First-principles data

With DFT-LDA, we obtain for zirconium hafnium nitride (ZrHfN<sub>2</sub>) (R-3m) an average volume per atom of 11.4 A^3/atom.
With GGA-PBEsol, we obtain for manganese iron nickel boride (MnFe<sub>2</sub>NiB<sub>2</sub>) (Fmm2) (+5.4% [100]/[010] shear strain) a mean nearest-neighbour distance of 2.102 Å, a shortest Ni nearest-neighbour distance of 2.090 Å and a longest Ni bond length in the first coordination shell of 2.725 Å.
Calculations on Cd1 F1 Mg1 N1 (P3m1) (ε<sub>biax</sub> = +3% in the (0001) plane) with GGA-PBEsol yield a softest optical mode frequency at q = 0 (negative if unstable) of 81.22 cm-1.
Calculations on Hg3 S1 Se1 Te1 (P3m1) with PET-MAD-S 1.6 (machine-learned potential) yield a formation energy of -0.20 eV atom⁻¹.
Calculations on alpha-iron (starting from a body-centered cubic lattice) with GGA-PBE yield a Hill-averaged Poisson ratio of 0.308, a polycrystalline longitudinal sound velocity of 6.041 km/s, a transverse sound velocity v<sub>t</sub> of the polycrystalline aggregate of 3.182 km/s and a Θ<sub>D</sub> (elastic) of 471.4 K. Measurements on Fe (Im-3m) find a Poisson's ratio of 0.29 (polycrystal, 295 K), a longitudinal speed of sound of 5.95 km/s (polycrystal, 295 K), a transverse speed of sound of 3.2 km/s (isotropic average) and a Debye temperature of 453 K (calorimetric, heat capacity Debye fit).
With GGA-PBEsol, we obtain for aluminum gallium phosphide (Al<sub>3</sub>GaP<sub>4</sub>) (P-43m) (+1.5% [001] uniaxial strain, lateral dimensions fixed) a mean nearest-neighbour distance of 2.377 Å, a shortest Al nearest-neighbour distance of 2.377 Å and a longest Al bond length in the first coordination shell of 2.378 Å.
Calculations on barium zirconium tin oxide (Ba<sub>3</sub>ZrSn<sub>2</sub>O<sub>9</sub>) (P4/mmm) (ε<sub>biax</sub> = +1.2% in the (001) plane) with GGA-PBE yield an average volume per atom of 15.0 A^3/atom.
With GGA-PBE, we obtain for the Nb-Mo-Al compound NbMoAl<sub>4</sub> (F222) (under an applied pressure of 10 GPa) an average volume per atom of 15.1 A^3/atom.
Calculations on Ag3 Bi2 S6 Sb1 (P-3m1) with r²SCAN+D3(BJ) yield a calculated minimum vertical band gap of 1.013 eV.
Calculations on Pb4 S1 Se3 (Pm-3m) with r²SCAN yield a B<sub>0</sub> of 53 GPa.
Calculations on gadolinium gold gallium phosphide (Gd<sub>2</sub>Au<sub>2</sub>GaP) (P-6m2) (under an applied pressure of 4 GPa) with GGA-PBEsol yield a magnetization M of 2.37 Bohr magnetons per atom.
With DFT-LDA, we obtain for Ga4 S1 Se7 Tl4 (Pm) (remark: doubtful: it includes the strain energy of another functional's geometry) a formation energy of -0.34 eV atom⁻¹.
With DFT-LDA, we obtain for Ga2 Se1 Te1 (P-6m2) (ε<sub>biax</sub> = +2.4% in the (0001) plane) a calculated E<sub>gap</sub> of 0.00 eV. Experiment gives GaTe0.5Se0.5 (alloy, monoclinic, C2/m) a band gap of 1.8 eV (nanostructure, photoluminescence).
Calculations on InGaP2 (P3m1) with GGA-PBE yield an average volume per atom of 23.6 A^3/atom.
Calculations on gallium scandium oxide (GaScO<sub>3</sub>) (R-3) with SevenNet-0 (machine-learned potential) (remark: without LO-TO splitting) yield a maximum zone-center phonon frequency (no LO-TO splitting) of 635 cm-1.
Calculations on titanium niobium nitride (Ti<sub>3</sub>Nb<sub>2</sub>N<sub>5</sub>) (R-3m) with GGA-PBE yield a DOS within ~0.2 eV of E<sub>F</sub> of 0.415 states/eV per atom.
With GGA-PBE, we obtain for PdNiAg2 (Pmmm) (spins ferromagnetic) a lattice parameter a of 2.802 Å, a unit-cell parameter b of 3.941 Å, a c-axis lattice parameter of 5.596 Å, a density ρ of 10.23 g/cm3 and a mean nearest-neighbour distance of 2.746 Å.
With MACE-MPA-0 (machine-learned potential), we obtain for LaSi<sub>2</sub> (lanthanum disilicide) (P4<sub>1</sub>32) a formation energy of -0.47 eV atom⁻¹. Experimentally, LaSi2 (I41/amd) has a formation enthalpy of -44.4 kcal/mol (298 K).
With GGA-PBE, we obtain for V5P4Br4 (Cm) a lattice parameter a of 12.02 Å, a unit-cell parameter b of 6.754 Å, a c-axis lattice parameter of 8.433 Å, a density ρ of 4.730 g/cm3, a mean nearest-neighbour distance of 2.396 Å and a lattice parameter β (conventional cell) of 134.3 °.
With SevenNet-l3i5 (machine-learned potential), we obtain for V4CN3 (Pm-3m) a polycrystalline longitudinal sound velocity of 8.170 km/s, a transverse sound velocity v<sub>t</sub> of the polycrystalline aggregate of 3.328 km/s and a Θ<sub>D</sub> (elastic) of 543.5 K.
Calculations on niobium manganese silicide (Nb<sub>2</sub>MnSi<sub>6</sub>) (C222) (ε<sub>biax</sub> = +2% in the (001) plane) with GGA-PBE yield a longest Nb bond length in the first coordination shell of 2.779 Å and a lattice strain Δd/d<sub>0</sub> of the (001) planes of -0.944 %.
With r²SCAN, we obtain for Ge1 Si1 (I2<sub>1</sub>2<sub>1</sub>2<sub>1</sub>) a lattice parameter a of 5.548 Å, a unit-cell parameter b of 5.548 Å, a c-axis lattice parameter of 11.10 Å, a density ρ of 3.918 g/cm3 and a mean nearest-neighbour distance of 2.382 Å.
With GGA-PBE, we obtain for HgPbF6 (P4/mmm) (remark: doubtful: it includes the strain energy of another functional's geometry) a formation energy of -1.67 eV atom⁻¹.
Calculations on Hf2ZrGeO8 (P2/m) with SevenNet-0 (machine-learned potential) yield an average volume per atom of 12.1 A^3/atom.